Calculated properties

r²SCAN run on Ba2IrZnO6 (space group Fm-3m), S substitutional on O, dopant: S, 16.7% (remark: not the ground state) finished: doped-site bond distance d_avg, averaged over the 2 nearest neighbours = 2.363 angstrom, ΔV/V (per-atom volumes) = 20.22 %
LDA run on CuGe2As3 (space group Cc), Al substitutional on Ge (site 1 of 2), 1 out of 12 (remark: doubtful: it includes the strain energy of another functional's geometry) finished: substitution energy = -0.82 eV
SevenNet-0 (machine-learned potential) run on ordered In0.5Ga0.5As0.5Sb0.5 (space group P222_1), Bi substitutional on Sb, 1 out of 8 finished: substitution energy = 0.40 eV
GGA-PBEsol run on MgAg2Cu, film, in (100) orientation,, t_film ≈ 10 Å, surface ∥ parent {110}_tet finished: cell length a = 4.016 angstrom, lattice constant b = 7.747 angstrom, average nearest-neighbor distance ⟨dNN⟩ = 2.730 angstrom, thickness t measured between outermost atomic centres = 8.241 angstrom
r²SCAN run on W5Cr (space group C2/m) finished: shortest interatomic contact = 2.677 angstrom
GGA-PBEsol run on CaY2Se4 (1 1 0) (space group Imma), 11.6 Å thick film finished: IP = 5.26 eV
r²SCAN run on M'-type LuTaO4 finished: cell length a = 5.069 angstrom, lattice constant b = 5.421 angstrom, lattice parameter c = 5.252 angstrom; vs experimental value: a = 5.237, b = 5.424, c = 5.058 Å (M'-type fergusonite, P2/a, ceramic, P2/a setting, powder XRD, on the paper's own axes)
r²SCAN run on Ba4AuPTeS (space group Pm) finished: effective mass of electrons = 1.14 mₑ
MVS run on CdBr2 (space group R-3m), 2D sheet, thickness of 2 layers finished: effective mass of electrons = 0.36 mₑ
HSE run on half-Heusler TiPtGe (space group F-43m), Ni substitutional on Ti, 1 out of 8 finished: theoretical HOMO-LUMO gap = 0.000 eV, total spin magnetic moment of the cell = 2 Bohr magnetons, maximum local spin moment = 1.330 Bohr magnetons
r²SCAN run on AlBN2 (space group P3m1), neutral N monovacancy (next to 1 B), 36 atoms per supercell finished: theoretical maximum gap around the Fermi energy = 2.656 eV, theoretical HOMO-LUMO gap = 1.310 eV
GGA-PBEsol run on Ge3Te4 (space group C2/m) finished: average DOS within approximately ±0.2 eV of the Fermi level = 0.386 states/eV per atom, Hill-averaged shear modulus GH = 18.58 GPa, Young's modulus E in the Hill approximation = 48.53 GPa, ν (Hill average) = 0.306, aggregate compressional wave velocity VP = 3.222 km s⁻¹, vt (polycrystal) = 1.703 km s⁻¹